Calculations on cubic cobalt diselenide with PET-OMAD-S (machine-learned potential) (remark: without LO-TO splitting) yield a highest-frequency Γ mode without LO–TO splitting of 256 cm⁻¹. With GGA-PBEsol, we obtain for B2 LuAu [Pm-3m] a unit-cell edge length a of 3.478 Å, a ρ_calc of 14.67 g/cm3, a mean nearest-neighbour distance of 3.012 Å, a shortest center-to-vertex distance in the Au coordination polyhedron of 3.012 Å and a maximum first-shell bond length around gold of 3.012 Å. Measurements on LuAu (Pm-3m) find a = 3.495 Å (diffraction). Calculations on CaZn2Sb2 [P-3m1] (at 6 GPa) with PET-MAD-S 1.6 (machine-learned potential) yield a cell volume per atom of 22.9 Å3/atom. Experiment gives CaZn2Sb2 (P-3m1) at ambient pressure a volume of 25.50 Å³/atom (diffraction). Calculations on tetragonal LaRh2Si2 [#139] with GGA-PBEsol yield an elastic stiffness coefficient c33 of 191.6 GPa, an elastic stiffness coefficient c44 of 102.3 GPa, a VRH Poisson's ratio of 0.248, a polycrystalline longitudinal sound velocity of 5.791 km/s, an aggregate shear-wave velocity V_S of 3.354 km/s and a Debye temperature from elastic constants of 429.9 K. In experiments on it, the Debye temperature is 330 K. Calculations on indium monophosphide with Vashishta (force field) (remark: without LO-TO splitting) yield a highest-frequency Γ mode without LO–TO splitting of 320 cm⁻¹. Measurements on InP (F-43m) find a highest zone-centre phonon of 306.9 cm⁻¹ (zinc blende (B3), confocal micro-Raman). Calculations on MgZnO2 [P3m1] (-2% biaxial strain in the (0001) plane) with HSE06@PBE yield a computed VBM–CBM gap of 3.61 eV. Experimentally, Mg0.5Zn0.5O (alloy) has a band gap of 4.5 eV (film, metastable solid solution). Calculations on Heusler LiAg2Sn with r²SCAN (remark: without LO-TO splitting) yield a highest-frequency Γ mode without LO–TO splitting of 273 cm⁻¹. Calculations on cubic ZrGa2Al [#225] with r²SCAN yield a DOS within ~0.2 eV of E_F of 0.846 states/eV per atom, a Fermi velocity averaged over the Fermi surface of 4.980 10⁵ m/s, a Drude ħω_p (rms average over x, y and z) of 6.308 eV and a bulk resistivity × MFP, directional mean of 7.914 10⁻¹⁶ Ω m². With GGA-PBEsol, we obtain for Li3Sb [Fm-3m] a computed VBM–CBM gap of 0.72 eV. Experimentally, it has a band gap of 1.25 eV (β). With GGA-PBE, we obtain for orthorhombic ordered Zr0.75Hf0.25N [#65] a DOS within ~0.2 eV of E_F of 0.342 states/eV per atom. Calculations on rock-salt rubidium bromide with PET-OMAD-S (machine-learned potential) yield a G_H of 6.79 GPa, an E_Hill of 17.24 GPa, an elastic stiffness coefficient c11 of 31.12 GPa, an elastic stiffness coefficient c12 of 3.10 GPa, an elastic stiffness coefficient c44 of 3.99 GPa and a VRH Poisson's ratio of 0.269. In experiments on it, the shear modulus is 6.5 GPa (polycrystal, 298 K), the Young's modulus is 17 GPa (polycrystal, 298 K), the C11 is 31.5 GPa, the C12 is 5 GPa (cubic, single crystal, 300 K), the C44 is 3.84 GPa (NaCl type, single crystal, 298 K, adiabatic) and the Poisson's ratio is 0.297 (rock salt, single crystal, 300 K, Hill average of measured single-crystal constants, ultrasonic pulse). With GGA-PBEsol, we obtain for hexagonal Ru2Si [#189] a ρ_calc of 9.620 g/cm3, a mean nearest-neighbour distance of 2.355 Å, a unit-cell edge length a of 6.034 Å, a unit-cell edge length c of 3.781 Å and a d_avg (Ru site to first-shell neighbours) of 2.628 Å. Experimentally, Ru2Si (orthorhombic, Pnma) has a density of 9.75 g/cm³.